First-principles data

* ReMoS4 in C2/m: optB88-vdW calculated band gap 0.0 eV
* (111)-oriented disodium oxide surface in Fm-3m, t_film = 12.8 Å: LDA calculated band gap 1.7 eV
* ZrHfS3Se in Cm, atomically thin sheet, number of layers: 1: PBE+D3(BJ) calculated band gap 0.8 eV
* VWMoSi6 in Fmm2, (100) surface, 4.5 Å film: PBE calculated band gap 0.0 eV
* 3R-molybdenum diselenide in R3m, atomically thin sheet, 4-layer: HSE06@PBE calculated band gap 1.4 eV [measured: MoSe2 (R3m): optical gap = 1.54 eV (nanostructure, 1 layer, photoluminescence)]
* LiLu2Pt in Fm-3m, (110) surface, 4.8 Å film: r2SCAN calculated band gap 0.0 eV
* ZnCd2SeTe2 in Imm2: HSE06@PBE calculated band gap 1.5 eV
* In3NAs2 in P3m1: r2SCAN+D3(BJ) calculated band gap 0.0 eV
* AlGaO3 in R-3: PW91 calculated band gap 4.0 eV [measured: AlGaO3 (alloy, R-3c): band gap = 6.45 eV (film, XPS energy-loss onset)]
* β-Si3N4 in P63/m: r2SCAN calculated band gap 5.0 eV [measured: Si3N4 (amorphous): band gap = 5.0 eV (298 K)]
* ZnCsBAsPO8 in P1: PBE0@PBE calculated band gap 7.0 eV
* Ge5Si in P3m1: HSE06 calculated band gap 0.8 eV
* (100)-oriented TiHfGeSi3 surface in C2, t_film = 4.3 Å: LDA calculated band gap 0.0 eV
* CdI2-type tin(IV) selenide, atomically thin sheet, 4-layer: HSE06@PBE calculated band gap 1.1 eV [measured: bulk SnSe2 (P-3m1): band gap = 1.0 eV]
* (100)-oriented MoWSi4 surface in C2/m, t_film = 11.7 Å: AM05 calculated band gap 0.0 eV
* CuHFCl in R3m, sheet, 2 layers: PBE+D3(BJ) calculated band gap 0.0 eV
* (001)-oriented cubic potassium tetrahydroborate surface in F-43m, t_film = 10.0 Å: HSE06 calculated band gap 6.9 eV
* GeBi2Te4 in R3m, atomically thin sheet, number of layers: 1: HSE06 calculated band gap 0.5 eV [measured: bulk GeBi2Te4 (alloy, R-3m): band gap = 0.18 eV (10 K, photon-energy-dependent ARPES)]
* SnTiSrBaO6 in Pmmm: LAK calculated band gap 3.5 eV
* SnNiBr6 in R3: HSEsol calculated band gap 2.7 eV
* In3AsSb2 in I-4m2: PBEsol calculated band gap 0.0 eV
* zirconium triselenide in P21/m, atomically thin sheet, 2-layer: LDA calculated band gap 0.3 eV [measured: bulk ZrSe3 (ZrSe3 type, P21/m): optical gap = 1.2 eV (optical absorption)]
* (110)-oriented cadmium telluride surface, t_film = 11.6 Å: HSE06 calculated band gap 2.1 eV [measured: bulk CdTe (sphalerite, F-43m): band gap = 1.5 eV (at Γ)]
* (11-20)-oriented InBNP surface in P3m1, t_film = 6.8 Å: PW91 calculated band gap 0.5 eV